TiNb2 [Cmcm], +2% (100) biaxial strain, out-of-plane dimension fixed
functional: r2SCAN
near-Fermi-level density of states (DOS, window half-width ≈ 0.2 eV): 1.489 states/eV per atom
strain energy per atom: 13.56 meV atom⁻¹
average in-plane normal stress (+ tensile, − compressive): 5.842 GPa

cesium hexabromotantalate(V) [R-3]
functional: WC
remark: without LO-TO splitting
top zone-centre optical mode: 232 cm^-1

θ-Ni2Si [P63/mmc]
functional: r2SCAN
near-Fermi-level density of states (DOS, window half-width ≈ 0.2 eV): 0.537 states/eV per atom

InAl3P2SbAs [Cm], +2% biaxial strain in the (100) plane
functional: HSE06
maximum first-shell bond length around arsenic: 2.503 angstrom
lattice strain perpendicular to the (100) planes: -0.987 %

C26H10F2N4S2 [P-1], at 2 GPa
functional: HSE06+D3
computed electronic band gap: 0.91 eV

ε-elemental iron
functional: mBEEF
average volume per atom: 9.7 Å³/atom
lab value: Fe (Im-3m): volume 11.70 Å³/atom (8 K, diffraction)

Fe3Pt2PdNi6 [Pmm2], at 5 GPa
functional: EAM (force field)
average volume per atom: 11.5 Å³/atom

Ni3In2Sn3 [R-3m]
functional: MACE-MPA-0 (machine-learned potential)
remark: without LO-TO splitting
top zone-centre optical mode: 237 cm^-1

C6H6S6 [P21/c], at 3 GPa
functional: r²SCAN+D3(BJ)
electron effective mass m*: 1.38 mₑ

Ca2Pd3AgGa4 [P-4m2]
functional: r2SCAN
cell length a: 4.190 angstrom
cell length c: 10.91 angstrom
mass per unit volume: 6.816 g/cm3
average distance from each atom to its closest neighbor: 2.663 angstrom

V6GaRh [Pm-3]
functional: r2SCAN
average volume per atom: 13.4 Å³/atom

PbZn4Te5 [I4/mmm]
functional: MACE-MPA-0 (machine-learned potential)
E_form: -0.18 eV atom⁻¹